DFT results

When NiSrO3 (C2/m) (temperature: 600, bands: hse06, carriers: electrons, doping: 19) is calculated with perturbation theory (r²SCAN+U), the electronic relative permittivity εel provided to AMSET is 8.0.
When Cs3Fe4Co2As6 (Immm) (double counting: fixed, bands: r2scan, kelvin: 600, wavelength: 5000) is calculated with r²SCAN+DMFT at 600 K with no U on the anions and a fixed double counting, paramagnetic, from the conductivity under 0.5 eV, the DMFT plasma frequency from the optical conductivity below 0.5 eV is 2.25 eV.
When TiBeN2 (Pna2_1) is calculated with r²SCAN, the net magnetization is 0.00 μB/atom.
When Au3LuO6 (C2/m) (temperature: 900, bands: hse06, carriers: electrons, doping: 19) is calculated with AMSET without the carriers' screening of phonons (r²SCAN's bands fitted to HSE06's, with spin-orbit coupling), the n-type Seebeck coefficient S (10¹⁹ cm⁻³, 900 K, AMSET) is -541 μV/K, the peak n-type thermoelectric power factor S²σ at 900 K from AMSET is 4.8 μW/(cm K²), the n-type PF_max at 900 K (AMSET, best axis) is 10.3 μW/(cm K²), the n-type power factor anisotropy at 900 K (AMSET, best-axis peak over worst-axis value at the same doping) is 39.1 and the maximum figure of merit zT under electron doping at 900 K using an assumed lattice thermal conductivity is 0.35.
When Ba3Ge4Si2 (P31m) is calculated with r²SCAN, the bulk modulus is 49 GPa.
When AlCaSiH (P3m1) is calculated with r²SCAN, the computed band gap is 0.64 eV.
Experimentally, PtCo (P4/mmm) has an ordered moment of 1.7 μB (for Co, on a powder) and a net moment of 1.2 μB/atom. We ran r²SCAN on L10 PtCo (P4/mmm) and found that its maximum local moment m_max is 2.21 Bohr magnetons, its magnetization is 1.07 T, its modulus of the electron spin polarization P(EF) is 58 % and its energetic preference for ferromagnetism over the lowest-lying alternative ordering is 25 meV per magnetic atom.
When MoOs3Si4 (R3) is calculated with time-dependent r²SCAN, the TDDFT principal electron energy-loss peak position is 24.1 eV.